First-principles data

Formula & Space group & System & Method & Result & measured \\
\hline
scandium indium gallium oxide ScInGa2O6 & R3, rhombohedral & tin dopant on an indium site, site fraction 1/4 & MACE-MPA-0 (machine-learned potential) & substitution energy -0.03 eV & - \\
hafnium tin sulfide HfSnS4 & Imma, orthorhombic & - & optB86b-vdW & calculated band gap 0.30 eV & - \\
In2CO (11-20) surface & R3m, rhombohedral & 3.7 Å thick film & DFT (PBE) & ionization energy 5.03 eV & - \\
2H-WS2 & - & neutral sulfur vacancy, cell size N_atoms = 24 & r2SCAN+rVV10 & calculated widest gap near the Fermi level 0.539 eV; calculated gap between filled and empty levels 0.539 eV & undoped WS2 (2H, P63/mmc): band gap 1.35 eV \\
NiAs-type BiNi (10-10) surface & - & 7.1 Å thick film & DFT (PBEsol) & surface energy 0.89 J/m2 & - \\
SnSi4C3Ge2 (11-20) surface & P3m1, trigonal & 5.2 Å thick film & DFT (PBEsol) & work function 4.68 eV & - \\
RbBSe3 (001) surface & P21/c, monoclinic & 5.9 Å thick film & PET-OMat-S (machine-learned potential) & surface energy 0.15 J/m2 & - \\
rock-salt AlN (110) surface & - & 4.3 Å thick film & LAK & ionization energy 4.42 eV & AlN (P63mc): ionisation energy 9.5 eV (air-exposed epitaxial film, unchanged after sputter and anneal, synchrotron ARUPS) \\
AgHF2 (11-20) surface & R-3m, rhombohedral & 7.4 Å thick film & DFT (PBEsol) & distance between the film's outermost nuclei 5.535 Å; shortest distance between two atoms 1.142 Å & - \\
chalcopyrite MgGeP2 (110) surface & - & 4.1 Å thick film & DFT (PBE) & mean distance to the nearest neighbour 2.298 Å; distance between the film's outermost nuclei 2.986 Å; shortest distance between two atoms 2.220 Å & - \\
SrHfZn2Cd2Sb4 & P2/m, monoclinic & - & DFT (PBEsol) & density 7.458 g/cm³; mean distance to the nearest neighbour 2.817 Å; lattice constant a 6.932 Å; lattice constant b 4.694 Å; lattice constant c 7.586 Å; β of the conventional cell 90.35 ° & - \\
HfPtS2Se2 & Pm, monoclinic & two-dimensional crystal, 2-layer slab & r2SCAN+D3(BJ) & mean distance to the nearest neighbour 2.471 Å; height between the outermost atoms 9.197 Å; mean spacing of the layers 6.003 Å & - \\